First-principles data

According to MACE-MPA-0 (machine-learned potential), In2AlAs3 in P3m1 (-3.6% uniaxial strain along [11-20]) has a volume per atom of 27.0 Å3/atom.
According to SevenNet-l3i5 (machine-learned potential), Sn<sub>2</sub>LaCsO<sub>6</sub> in No. 121 has a volume per atom of 14.5 Å3/atom.
At the DFT-PBEsol level, wurtzite magnesium monoxide ((11-20)-plane biaxial strain: +3%) shows a volume per atom of 12.2 Å3/atom. In the lab, unstrained MgO (Fm-3m) shows a volume of 9.44 Å³/atom (diffraction).
According to DFT-PBE, SnPbLa<sub>2</sub>O<sub>6</sub> in No. 148 (uniaxial strain ∥ [11-20]: +2.4%) has a volume per atom of 16.7 Å3/atom.
According to DFT-PBEsol, Ru<sub>4</sub>MoNb<sub>3</sub> in No. 47 (5 GPa) has a volume per atom of 14.9 Å3/atom.
According to SevenNet-l3i5 (machine-learned potential), HfSiO<sub>4</sub> (hafnium(IV) silicate) in No. 115 has a volume per atom of 10.3 Å3/atom. In the lab, HfSiO4 (I41/amd) shows a volume of 10.73 Å³/atom (diffraction).
According to DFT-PBEsol, Zn<sub>4</sub>S<sub>2</sub>SeTe in No. 156 (P3m1 configuration, 40% heteroatomic pairs) has a volume per atom of 22.0 Å3/atom.
According to DFT-r2SCAN, Ir<sub>2</sub>Co<sub>3</sub>Cr<sub>3</sub> in No. 187 ((0001)-plane biaxial strain: -0.8%) has a volume per atom of 11.4 Å3/atom.
At the DFT-PBEsol level, Ta<sub>2</sub>AgLaO<sub>7</sub> in No. 119 (uniaxial strain ∥ [110]: -2%) shows a volume per atom of 14.4 Å3/atom.
At the rev-vdW-DF2 level, MnPS<sub>3</sub> (manganese thiophosphate) in No. 12 (remark: not the ground state) shows a volume per atom of 20.1 Å3/atom.
According to PET-MAD-S 1.6 (machine-learned potential), perovskite caesium cadmium fluoride has a volume per atom of 17.9 Å3/atom.
According to PET-OMat-S (machine-learned potential), MgSc<sub>2</sub>S<sub>4</sub> (magnesium scandium sulfide) in No. 227 has a volume per atom of 21.9 Å3/atom. Measurements on it find a volume of 21.43 Å³/atom (diffraction).
According to SevenNet-0 (machine-learned potential), α-caesium lead chloride has a volume per atom of 37.8 Å3/atom. As measured, it has a volume of 35.22 Å³/atom (diffraction).
At the DFT-PBEsol level, TiTa2Si6 in C222 (+0.8% uniaxial strain along [100]) shows a volume per atom of 14.2 Å3/atom.
At the DFT (LDA) level, GeBiGaSe4 in I-4m2 shows a volume per atom of 23.6 Å3/atom.
According to DFT-PBE, HfSi<sub>3</sub>C<sub>4</sub> in No. 156 (6 GPa) has a volume per atom of 11.5 Å3/atom.
At the DFT (LDA) level, CuNaS in No. 129 shows a volume per atom of 15.6 Å3/atom.
At the DFT-PBE level, ZrHfS<sub>3</sub>O in No. 6 shows a volume per atom of 19.8 Å3/atom.
At the rigid-ion Morse (force field) level, SnSi3O8 in P2/m (P2/m order) shows a volume per atom of 9.2 Å3/atom.
At the PET-OMAD-S (machine-learned potential) level, chalcopyrite NaPN2 in I-42d shows a volume per atom of 10.8 Å3/atom. Experimentally, NaPN2 (I-42d) has a volume of 10.78 Å³/atom (diffraction).
At the PET-OMat-S (machine-learned potential) level, PtMnGeSi in No. 4 shows a volume per atom of 14.2 Å3/atom.
At the DFT-PBE level, Ni<sub>5</sub>Sc in No. 191 (uniaxial strain ∥ [0001]: -1.6%) shows a volume per atom of 12.8 Å3/atom. Experimentally, unstrained Ni5Sc (P6/mmm) has a volume of 12.34 Å³/atom (diffraction).
According to PBE+D3(BJ), NbTe2 in Pa-3 has a volume per atom of 26.2 Å3/atom. Experiment gives NbTe2 (C2/m) a volume of 26.20 Å³/atom (diffraction).
According to MACE-MPA-0 (machine-learned potential), HfV2TiSi8 in Cm (+1% biaxial strain in the (001) plane) has a volume per atom of 14.3 Å3/atom.
According to MEAM (force field), B2 AlPd in No. 221 (20 GPa) has a volume per atom of 12.0 Å3/atom.
At the rev-vdW-DF2 level, YbGePI in No. 160 shows a volume per atom of 26.6 Å3/atom.
According to PBE+D3(BJ), W<sub>2</sub>Nb<sub>2</sub>SSe<sub>7</sub> in No. 6 ((001)-plane biaxial strain: -1%) has a volume per atom of 19.8 Å3/atom.
According to SevenNet-0 (machine-learned potential), TaMnO<sub>2</sub>S<sub>2</sub> in No. 6 (8 GPa) (remark: doubtful: it relaxed to a cell whose proportions differ from the given one's by over 8%) has a volume per atom of 13.7 Å3/atom.
At the rSCAN level, wurtzite gallium mononitride ((0001)-plane biaxial strain: -0.5%) shows a volume per atom of 11.6 Å3/atom. Experimentally, unstrained GaN (P63mc) has a volume of 11.52 Å³/atom (diffraction).
According to DFT-PBE, LiZnN (lithium zinc nitride) in No. 215 has a volume per atom of 10.4 Å3/atom. As measured, LiZnN (F-43m) has a volume of 9.67 Å³/atom (diffraction).
At the SevenNet-0 (machine-learned potential) level, WO3 in P4/nmm shows a volume per atom of 14.4 Å3/atom. As measured, it has a volume of 13.83 Å³/atom (diffraction).
At the DFT-PBEsol level, HgPb<sub>4</sub>Se<sub>5</sub> in No. 139 shows a volume per atom of 27.4 Å3/atom.